First-principles data

| Crystal | Space group | Case | measured | Functional | Result |
|---|---|---|---|---|---|
| Au2 Cu1 Sn3 | C2/m | +1.5% (001) biaxial strain | - | PBE | first-shell Au bond distance (max.) 2.969 angstrom; lattice strain Δd/d<sub>0</sub> of the (001) planes -1.498 % |
| stannite Cu<sub>2</sub>MnSnS<sub>4</sub> | - | +1.5% biaxial (001) strain at constant perpendicular cell length | unstrained Cu2MnSnS4 (I-42m): saturation moment per atom 0.5875 μB (in a saturating field, 1.4 K, vibrating-sample magnetometry) | HSEsol | magnetic moment 0.62 μB/atom |
| ordered Ta<sub>0.5</sub>Nb<sub>0.5</sub>MnRu<sub>2</sub> | R-3m | - | - | MACE-MPA-0 (machine-learned potential) | C<sub>44</sub> 102.5 GPa |
| Cd1 Mg1 O3 Zn1 | Cm | - | - | HSE06@PBE | computed lowest direct band-gap energy E<sub>dir</sub> 2.303 eV |